| compound | symmetry | case | theory | remark | result | lab value |
|---|---|---|---|---|---|---|
| hafnium silicide Hf3Si2 | P4/mbm | - | r2SCAN | - | elongation of the equilibrium crystal shape 1; flatness of the minimum-surface-energy crystal shape 1.019; weighted surface energy of the Wulff shape 2.18 J m⁻²; 5 nm particle formation energy -0.539 eV atom⁻¹; equilibrium crystal shape (ECS) sphericity Ψ 0.96 | - |
| Fe7GaAl4 intermetallic | P-3m1 | - | r2SCAN | - | maximum on-site magnetic moment 2.63 Bohr magnetons; magnetization 1.29 T; absolute spin polarisation at the Fermi level 52 %; energy gain of the FM state over the most stable alternative spin configuration 23 meV per magnetic atom | - |
| GaGeO3 | R-3 | - | r2SCAN | - | enthalpy of formation -1.43 eV atom⁻¹ | - |
| Lu24Cu7WO48 | P1 | - | r2SCAN+U | - | G-modulus 73 GPa; Young's modulus of elasticity 191 GPa | - |
| strontium phosphide SrP3 | C2/m | - | r2SCAN | - | incompressibility 51 GPa | - |
| beryllium aluminum telluride BeAl2Te4 | I-4 | - | HSE06 | - | volume 28.9 Å^3/atom | - |
| Sr3GdAl8 | R3m | - | r2SCAN+rVV10 | - | calculated electronic band gap 0.00 eV | - |
| Mn2TiSe6 | P-3m1 | - | r2SCAN+rVV10 | - | G-modulus 21 GPa; Young's modulus of elasticity 53 GPa | - |
| Ta4W2Mo3 intermetallic | I4/mmm | (109) slab | r2SCAN | - | surface energy σ 3.04 J m⁻² | - |
| Ga2SiSe | I-42d | - | r2SCAN | - | volume 23.1 Å^3/atom | - |
| lanthanum zirconium oxide La2ZrO5 | C2/c | neutral missing O atom | r2SCAN | - | total magnetic moment change ΔM upon vacancy formation 0.00 Bohr magnetons | - |
| YGa2 intermetallic | P6/mmm | (10-12) slab | r2SCAN | - | vacuum work function 3.54 eV | - |
| Hf2(CN2)N2 | P-3m1 | C-on-N antisite defect | the study of a defect (r2SCAN, against HSE06's band edges, with one trapped carrier's self-interaction removed) | - | E_form (mid-gap Fermi level, growth conditions favoring the defect) 2.13 eV | - |
| Y2Zr2O7 pyrochlore | - | start: r²SCAN | GW (G0W0 from r2SCAN) | - | calculated electronic band gap 4.94 eV | - |
| Cu11In9 intermetallic | P2/m | - | RPBE | relaxed again to a volume 8% larger than its try's | RPBE adsorption energy of COOH 0.00 eV | - |
| La4O4Se3 | Amm2 | - | HSEsol | - | calculated min. direct gap 2.37 eV; calculated SOC-corrected band gap 2.33 eV; density 6.32 g/cm^3; ΔE vs. competing phases -34 meV per atom | band gap 1.9 eV (powder, diffuse reflectance), band gap 1.89 eV (diffuse reflectance), density 6.19 g/cm³ (single crystal, directly measured density) |
| molybdenum indium arsenide MoIn15As16 | Fmm2 | - | r2SCAN+rVV10 | - | volume 28.0 Å^3/atom | - |
| tantalum carbide Ta3C | R-3m | Sn as a dilute alloying solute | r2SCAN | - | enthalpy of solution of Sn substituting for C 7.12 eV; enthalpy of solution of Sn substituting for C at the solubility limit 7.99 eV; Sn_C defect relaxation volume ΔV_rel 20.0 Å3 | - |
| Li9Mg3Zn2 intermetallic | Immm | - | r2SCAN+rVV10 | - | enthalpy of formation -0.04 eV atom⁻¹ | - |
| SbB3O6 | C2 | (11-1) slab | r2SCAN | - | surface energy σ 0.71 J m⁻² | - |
| bismuth nickel tantalum oxide Bi12NiTa3O28 | P1 | - | HSE06 | - | calculated electronic band gap 0.95 eV | - |
| SrPdGa3 intermetallic | Cmcm | - | PBEsol | - | weighted surface energy of the Wulff shape 1.02 J m⁻²; Wulff area ratio A_{hkl}/A_total for the dominant form 26 %; flatness of the minimum-surface-energy crystal shape 1.013; elongation of the equilibrium crystal shape 1.01; equilibrium crystal shape (ECS) sphericity Ψ 0.96; 5 nm particle formation energy -0.479 eV atom⁻¹ | - |
| Bi10Mo3O24 | C2 | - | G0W0 with spin-orbit coupling | - | calculated electronic band gap 4.13 eV | - |
| niobium tungsten silicide Nb4WSi3 | I4/mcm | (213) slab | r2SCAN | - | surface energy σ 2.37 J m⁻² | - |